Calculated properties

With revPBE+D3, we obtain for Heusler Fe$_{2}$VSn a ΔE$_{f}$ of -0.10 eV atom⁻¹.
Calculations on Li2GeO3 [Cmc21] with r2SCAN+rVV10 yield a ΔE$_{f}$ of -2.16 eV atom⁻¹.
Calculations on Na$_{2}$SiO$_{3}$ [Cmc2$_{1}$, orthorhombic] with RPBE yield a ΔE$_{f}$ of -2.22 eV atom⁻¹. In experiments on it, the formation enthalpy is -1563.1 kJ/mol (298 K).
With r²SCAN, we obtain for antifluorite Mg$_{2}$Ge [Fm$\bar{3}$m, cubic] a ΔE$_{f}$ of -0.35 eV atom⁻¹. In the lab, it shows a formation enthalpy of -103 kJ/mol (least negative of the published measurements).
Calculations on Ta$_{4}$AlC$_{3}$ MAX phase with r2SCAN+D3 yield a ΔE$_{f}$ of -0.67 eV atom⁻¹.
With RPBE, we obtain for rhombohedral Sb2Te3 [R-3m] (remark: it relaxed far from the starting structure) a ΔE$_{f}$ of -0.14 eV atom⁻¹. In the lab, it shows a formation enthalpy of -56.5 kJ/mol (rhombohedral, 298 K).
With r2SCAN+D4, we obtain for double perovskite Ba2MgWO6 [Fm-3m] a ΔE$_{f}$ of -3.05 eV atom⁻¹.
Calculations on C15 TaCo$_{2}$ with vdW-DF2 yield a ΔE$_{f}$ of -0.19 eV atom⁻¹.
Calculations on In$_{2}$Te$_{3}$ [Imm2, orthorhombic] with HSE06, corrected for spin-orbit coupling yield a ΔE$_{f}$ of -0.43 eV atom⁻¹. In experiments on In2Te3 (F-43m), the formation enthalpy is -47.4 kcal/mol (298 K, combustion calorimetry).
With PET-OMATPES (a learned potential that was trained on r2SCAN), at its own relaxed structure and not DFT's, we obtain for CsCl-type RuGa a ΔE$_{f}$ of -0.33 eV atom⁻¹. In experiments on it, the formation enthalpy is -70.8 kJ/mol (powder, high-temperature direct synthesis calorimetry).
Calculations on SbTeI [C2/m, monoclinic] with optB88-vdW yield a ΔE$_{f}$ of -0.23 eV atom⁻¹. Experiment gives it a formation enthalpy of -55.9 kJ/mol (at 298 K, by electromotive force measurements).
Calculations on orthorhombic BaI$_{2}$ with rVV10 yield a ΔE$_{f}$ of -1.85 eV atom⁻¹. In experiments on it, the formation enthalpy is -602.9 kJ/mol (298 K).
Calculations on lithium nitrate [R-3c, #167] with BLYP yield a ΔE$_{f}$ of -0.91 eV atom⁻¹. As measured, LiNO3 (R-3c) has a formation enthalpy of -483.1 kJ/mol (298 K).
With vdW-DF3-opt2, we obtain for trirutile ZnSb$_{2}$O$_{6}$ a ΔE$_{f}$ of -1.54 eV atom⁻¹.
Calculations on LaNiC$_{2}$ [Amm2, orthorhombic] with HSE06+D3 yield a ΔE$_{f}$ of -0.33 eV atom⁻¹.
Calculations on FeSi$_{2}$ [Cmce, orthorhombic] with HSE06 yield a ΔE$_{f}$ of -0.07 eV atom⁻¹. Experiment gives FeSi2 (Cmce) a formation enthalpy of -81.17 kJ/mol, or -0.28042 eV/atom.
Calculations on c-Zr3N4 [I-43d] with r²SCAN yield a ΔE$_{f}$ of -1.75 eV atom⁻¹.
Calculations on cubic BaZrO$_{3}$ with MACE-MPA-0 (a learned potential that was trained on PBE), at its own relaxed structure and not DFT's yield a ΔE$_{f}$ of -3.17 eV atom⁻¹. Experiment gives it a formation enthalpy of -1780 kJ/mol (298 K, Barin's thermochemical tables).
Calculations on rhombohedral perovskite CsGeCl$_{3}$ with r2SCAN+D3 yield a ΔE$_{f}$ of -1.59 eV atom⁻¹.
Calculations on B2 MgAg [Pm$\bar{3}$m, cubic] with vdW-DF3-opt2 yield a ΔE$_{f}$ of -0.25 eV atom⁻¹. Measurements on it find a formation enthalpy of -36.9 kJ/mol (at 273 K, by solution calorimetry).
Calculations on Na$_{3}$MoO$_{4}$Cl [P4/nmm, tetragonal] with PBE0 yield a ΔE$_{f}$ of -2.06 eV atom⁻¹.
With HSE06, we obtain for NaB$_{3}$O$_{5}$ [P2$_{1}$/c, monoclinic] a ΔE$_{f}$ of -2.49 eV atom⁻¹. When it is measured, the formation enthalpy is -2299.1 kJ/mol (monoclinic, 298 K).
Calculations on hexagonal ReB$_{2}$ with BEEF-vdW, with its ensemble's spread yield a ΔE$_{f}$ of -0.42 eV atom⁻¹.
With HSEsol, we obtain for KVO$_{3}$ [Pbcm, orthorhombic] a ΔE$_{f}$ of -2.44 eV atom⁻¹. In the lab, it shows a formation enthalpy of -1170 kJ/mol (orthorhombic).